[PET-MAD-S 1.6 (machine-learned potential)] CaYGaSi in Amm2: enthalpy of formation = -0.7 eV/atom
[HISS] InGa3Sb2As2 in Amm2: computed min. direct gap = 0.561 eV, harmonic mean of the directional hole effective masses = 0.106 m0
[HISS] HfAlSe in P4/nmm: bulk modulus B_0 = 117 GPa
[HLE17] Cu4TiSe4 in I-42m: computed energy band gap = 1.4 eV [observed: Cu4TiSe4 (cubic, sulvanite-related 2x2x2 superstructure, F-43c): band gap = 1.15 eV (film, spectroscopic ellipsometry)]
[DFT-HSE06] CdTi in P-6m2 (remark: doubtful: it includes the strain energy of another functional's geometry): enthalpy of formation = 0.0 eV/atom
[DFT-r2SCAN] VPdNi2Ge2 in P4mm, at 5 GPa (remark: without LO-TO splitting): highest Γ-point phonon frequency = 307 cm^-1
[DFT-r2SCAN] BaSbAs in Amm2, at 1.5 GPa: cell volume per atom = 32 Å³/atom
[DFT-r2SCAN] monocalcium aluminate (CaAl2O4) in P2_1/m, -1.2% uniaxial strain along [100]: unit cell dimension a = 5.493 Å, lattice constant b = 3.776 Å, lattice constant c = 7.050 Å, ρ = 3.660 g/cc, avg. NN distance r_NN = 1.937 Å, shortest O nearest-neighbour distance = 1.867 Å [observed: CaAl2O4 (P21/m): a = 5.556, b = 3.763, c = 7.056 Å (on the paper's own axes); unstrained CaAl2O4 (orthorhombic): density = 2.98 g/cm³ (single crystal)]